## ordered Ba₀.₅Sr₀.₅TiO₃ (R3m)
PBEsol+SOC results
volume: 12.2 A^3/atom

## MnCrC₂O₆ (R-3)
DFT-PBE results
volume: 10.2 A^3/atom

## Pd₃Al (Pm-3m)
DFT (LDA) results
volume: 13.9 A^3/atom

## Sr₂NbSnO₆ (P4/mmm)
DFT-PBE results
volume: 14.2 A^3/atom

## YGa2Al3N6 (Cm)
PET-OMat-S (machine-learned potential) results
volume: 12.2 A^3/atom

## AlBSb2 (R3m), at 3 GPa
PET-OMat-S (machine-learned potential) results
volume: 23.1 A^3/atom

## Ni (Fm-3m), at 12 GPa
DFT-PBE results
volume: 10.3 A^3/atom
expt.: Ni (Fm-3m) at ambient pressure: volume 10.94 Å³/atom (293 K, diffraction)

## Li2BiNbO6 (Amm2)
DFT-PBEsol results
volume: 14.9 A^3/atom

## Si7Ge3Sn4 (Imm2), +0.5% uniaxial strain along [010]
DFT-r2SCAN results
volume: 24.5 A^3/atom

## B₄N₂AsP (P1), -1% uniaxial deformation along [001]
DFT-PBEsol results
volume: 10.1 A^3/atom

## SnSi4Ge11 (Pm), -1% biaxial strain in the (010) plane
GFN1-xTB (tight binding) results
volume: 23.8 A^3/atom

## ordered Cd₀.₅Zn₀.₅S (P6₃mc), ε_biax = +1% in the (10-10) plane
DFT (LDA) results
volume: 21.6 A^3/atom

## Nb3Ru2Al7 (Fmmm), -1.5% biaxial strain in the (100) plane
DFT-PBEsol results
volume: 15.0 A^3/atom

## Y₂Mn₂O₇ (Fd-3m), treated as non-magnetic
DFT-PBEsol results
volume: 10.7 A^3/atom
expt.: Y2Mn2O7 (Fd-3m): volume 11.06 Å³/atom (298 K, diffraction)

## ordered In₀.₇₅Ga₀.₂₅Sb₀.₂₅As₀.₇₅ (Pmm2)
PET-OMAD-S (machine-learned potential) results
volume: 28.3 A^3/atom

## Pb₆S₃Se₂Te (P4/mmm), P = 1 GPa
DFT-PBE results
volume: 29.5 A^3/atom